According to DFT-PBEsol, a neutral vacancy on the Mo sublattice (site 1 of 2) in CrMo3N4 [P-3m1] (32-atom supercell) (remark: doubtful) has a mean outward shift of the defect site's first shell of neighbours of 0.023 Å and a largest shift of a host atom of 0.170 Å.

According to DFT-PBEsol, the (100) surface of cesium strontium bromide (CsSrBr3) [Pnma] (film thickness 12.6 Å) has a computed smallest direct gap of 4.105 eV.

According to BLYP+D3, the (11-20) surface of AlGaSb2 [P3m1] (film thickness 11.0 Å) has an ionization potential of 4.43 eV.

At the PBE+D3(BJ) level, AgBiBr2Cs2I4 [I4/mmm] shows a hole mass (harmonic mean over directions) of 0.357 m_e and a highest zone-centre vibration of the computed cell of 154.5 cm⁻¹.

According to DFT-r2SCAN, Na6ZnSe4 [P63mc] has a lattice constant a of 9.261 Å, a lattice constant c of 7.143 Å, a density of 3.250 g/cm³, a mean distance to the nearest neighbour of 2.695 Å and a mean distance from Se to its nearest neighbour of 2.475 Å. When it is measured, a = 9.311 Å (300 K, powder XRD).

According to DFT-r2SCAN, the (100) surface of GeSi2C2Sn [I-4m2] (5.2 Å film) (remark: doubtful) has a density of states within about 0.2 eV of the Fermi level of 0.389 states/eV per atom.

At the DFT-PBEsol level, the (110) surface of AuIrMn2 [P4/mmm] (film thickness 7.9 Å) (remark: not the ground state) shows a density of states within about 0.2 eV of the Fermi level of 1.149 states/eV per atom, a spin polarisation near the Fermi level of 12.97 % and a largest spin moment on one atom of 3.760 μB.

At the DFT-PBEsol level, the (010) surface of lutetium(III) selenide (Lu2Se3) [Immm] (film thickness 8.3 Å) shows a surface energy of 0.47 J/m2.

At the rev-vdW-DF2 level, a neutral W antisite on the S site (site 2 of 3) in MoS3SeW [P3m1] (24-atom supercell) shows a mean outward shift of the defect site's first shell of neighbours of -0.081 Å and a largest shift of a host atom of 0.097 Å.

At the DFT-r2SCAN level, a Ta dopant on a Zr site (next to 4 S and 4 Se) in a sheet of S2SeZr (site fraction 1/8) shows a computed widest gap near the Fermi level of 0.618 eV and a computed gap between filled and empty levels of 0.000 eV.

At the HSE06@PBE level, the (010) surface of O2SnSr [P2_1/m] (film thickness 8.9 Å) shows a computed band gap of 2.82 eV.

According to SevenNet-l3i5 (machine-learned potential), O4TaV [Cmmm] has a volume of 11.5 Å³/atom.